1. NaTiSe4 (P21/c), +3% biaxial strain in the (010) plane: LDA theoretical band gap 0.79 eV
2. monoclinic Pb3Sb2O8 (#12), (001) plane strained biaxially by -3%: LDA theoretical band gap 1.81 eV
3. FrKMnF5 (Pmmm): PBEsol mean atomic volume 19.5 Å³/atom
4. monoclinic Ba3In2Bi4 (#12), +0.5% axial strain in the [001] direction: r²SCAN DOS near EF (about ±0.2 eV) 0.145 states/eV per atom, energy relative to the unstrained structure 0.046 meV per atom, stress along the uniaxial loading direction (positive for tension) 0.144 GPa
5. tetragonal ScZrTaO6 (#102): MACE-MPA-0 (machine-learned potential) (remark: without LO-TO splitting) highest phonon wavenumber at q = 0 (without LO–TO splitting) 793 1/cm
6. GeHfO3 (Pm-3m): RPA@r²SCAN formation energy -2.21 eV per atom
7. monoclinic Co2Cu3Pt3 (#6): HSE06 (remark: doubtful: it includes the strain energy of another functional's geometry) formation energy -0.18 eV per atom
8. rhombohedral K2InSbI6 (#146): PBEsol mean atomic volume 44.2 Å³/atom
9. Ba3NiNb2O9 (P-3m1), -2.25% uniaxial strain along [11-20], other dimensions held: BEEF-vdW largest local spin magnetic moment μ_spin 1.583 μB; vs observed: unstrained Ba3NiNb2O9 (P-3m1): ordered moment 1.81 μB (for Ni, 2 K, neutron powder diffraction)
10. triclinic PbBiAsSe5 (#2): PBEsol (remark: doubtful) ε(0) 48.7
11. tetragonal Mg3Cu4In (#139): PET-OMat-S (machine-learned potential) C44 64.38 GPa, Poisson's ratio (Voigt–Reuss–Hill average) 0.284, longitudinal sound speed in the polycrystalline material 4.625 km s⁻¹, transverse sound velocity vt of the polycrystalline aggregate 2.539 km s⁻¹, Debye temperature (elastic) 336.3 K
12. hexagonal K2ScInO4 (#187), (0001) plane strained biaxially by -1%: HSE06 theoretical band gap 4.12 eV
13. tetragonal Ti4FeNi3 (#123), with the lattice vectors of Ti4FePd3: TM DOS near EF (about ±0.2 eV) 1.221 states/eV per atom
14. trigonal Sn2GeSe6 (#164): vdW-DF3-opt1 mean atomic volume 24.4 Å³/atom
15. orthorhombic Zn7Cu (#69), (010) plane strained biaxially by -4.5%: PBEsol mean atomic volume 12.9 Å³/atom
16. tetragonal dibarium ferrite (Ba2Fe2O5) (#123), spiral order, spins rotating in 90° steps: HSE06 largest local spin magnetic moment μ_spin 3.825 μB; vs observed: BaFeO2.5 (monoclinic vacancy-ordered perovskite, P21/c): ordered moment 3.8 μB (for Fe, 300 K, neutron powder diffraction)
17. cubic MgZr3N4 (#221): PET-OMat-S (machine-learned potential) longitudinal sound speed in the polycrystalline material 8.349 km s⁻¹, transverse sound velocity vt of the polycrystalline aggregate 5.041 km s⁻¹, Debye temperature (elastic) 729.3 K
18. NaCl-type indium(II) telluride, +1% axial strain in the [110] direction: HSE03 DOS near EF (about ±0.2 eV) 0.457 states/eV per atom, mean carrier speed at the Fermi energy 10.04 10⁵ m/s
19. rhombohedral PbZn4S3Se2 (#160): CAM-B3LYP theoretical lowest direct bandgap 4.527 eV
20. rhombohedral WSn3S4Se4 (#160): AM05 DOS near EF (about ±0.4 eV) 0.442 states/eV per atom
21. monoclinic Ti3Cu2Al4 (#12): PET-OMAD-S (machine-learned potential) mean atomic volume 14.8 Å³/atom
22. tetragonal dibismuth tetroxide (BiO2) (#136), starting space group Imma: r²SCAN formation energy -1.04 eV per atom
23. monoclinic Ge2H7NS (#9): TASK theoretical lowest direct bandgap 4.440 eV
24. monoclinic Hf4ZrTi3O4 (#8), (010) plane strained biaxially by +1.6%: r²SCAN longest O–X distance (X = first-shell neighbor) 2.378 Å, (010) out-of-plane strain -0.980 %
25. tetragonal TiNb5Al2 (#115): HSE06 DOS near EF (about ±0.2 eV) 1.065 states/eV per atom
26. rhombohedral Ca3Ni7SiGe (#166), ordered R-3m structure with 100% unlike-atom pairs: PET-OMat-S (machine-learned potential) transverse sound velocity vt of the polycrystalline aggregate 2.932 km s⁻¹, Debye temperature (elastic) 393.1 K
27. tetragonal Ti3HfCN3 (#123), +4.5% axial strain in the [110] direction: HSE06 theoretical band gap 0.00 eV
28. monoclinic Sc2BiSbTe6 (#8): rVV10 lowest zone-center optical phonon frequency (negative if imaginary) 39.14 1/cm
29. monoclinic MnGeBr4 (#12): r²SCAN+rVV10 (remark: doubtful) average electron effective mass 1.64 mₑ
30. tetragonal LaVNO (#123): LDA (VWN) DOS near EF (about ±0.4 eV) 0.768 states/eV per atom, largest local spin magnetic moment μ_spin 2.188 μB
31. Sc2InGaN4 (Ima2): PBEsol energy relative to the Amm2 ordering -15.70 meV per atom
32. rhombohedral As2SSe2 (#166): PET-OMat-S+D3(BJ) (machine-learned potential) GH 21.07 GPa, VRH-averaged elastic modulus E 52.18 GPa, C11 100.3 GPa, C12 23.35 GPa, C13 18.96 GPa, C33 29.29 GPa